Calculated properties

## PbCdSeTe in R3m, no. 160
SCAN results
computed smallest direct gap: 1.052 eV

## ZnBi2TiO6 in P4/mmm, no. 123
PBE results
density of states within about 0.2 eV of the Fermi energy: 0.064 states/eV per atom
relative energy vs. the P4mm polymorph: 222.0 meV per atom

## CaZrRh2In10 in Pmmm, no. 47, uniaxial strain ε = -2.4% along [001]
WC results
computed VBM–CBM gap: 0.00 eV

## zinc-blende GeC in F-43m, -1.5% biaxial strain in the (110) plane
PBEsol results
average volume per atom: 11.6 Å³/atom

## TaCrP8 in C2, no. 5, under biaxial strain of +1% in the (001) plane
r2SCAN results
computed VBM–CBM gap: 0.00 eV

## ZnTiCO in R3m, no. 160, (10-10) in-plane biaxial strain of +1.5%, no out-of-plane cell relaxation
HSE06 results
computed VBM–CBM gap: 0.92 eV

## Pd
PBEsol results
density of states within about 0.2 eV of the Fermi energy: 2.117 states/eV per atom
Fermi velocity averaged over the Fermi surface: 2.959 10⁵ m/s
Hill-averaged shear modulus G_H: 53.11 GPa
Young's modulus E in the Hill approximation: 146.6 GPa
elastic modulus C11: 245.4 GPa
elastic modulus C12: 184.1 GPa
experiment: shear modulus = 43 GPa (polycrystal, coarse-grained, fully dense), Young's modulus = 117 GPa (fcc), C11 = 234.1 GPa (fcc, 0 K), C12 = 176 GPa (cubic, single crystal)

## FeSb2S4 in Pnma, no. 62, 3 GPa
PBEsol results
remark: doubtful
lattice parameter a: 10.81 angstrom
b-axis lattice constant: 3.572 angstrom
c lattice constant: 13.12 angstrom
mass density: 5.603 g cm⁻³
avg. NN distance r_NN: 2.317 angstrom
minimum first-shell distance around Fe: 2.163 angstrom
experiment: FeSb2S4 (berthierite, Pnma) at ambient pressure: density = 4.64 g/cm³; FeSb2S4 (orthorhombic berthierite, Pnma): a = 11.385, b = 3.765, c = 14.147 Å (Pnma setting, powder XRD, on the paper's own axes)